Computed values

HSE gives Y4N3 [I4/mmm] an average volume per atom of 17 Å³/atom. TM gives ZrSiC2 [R3m] an average volume per atom of 13 Å³/atom. PET-OMat-S (machine-learned potential) gives KLiZnTe2 [I-4m2] an average volume per atom of 29 Å³/atom. MACE-MPA-0 (machine-learned potential) predicts that LiCuZnSnS2Se2 [P1] has an average volume per atom of 23 Å³/atom. PBEsol+U predicts that TbSCl [P4/nmm] has an average volume per atom of 21 Å³/atom. In experiments on SrO (Fm-3m), the volume is 17.19 Å³/atom (298 K, diffraction). r²SCAN gives zinc-blende strontia an average volume per atom of 22 Å³/atom. EAM (force field) gives WMoNi2 [Pm] an average volume per atom of 14 Å³/atom. GGA-PBEsol gives Ga3Al2Bi3Sb2 [C2] ((001) in-plane biaxial strain of +2.4%) an average volume per atom of 31 Å³/atom.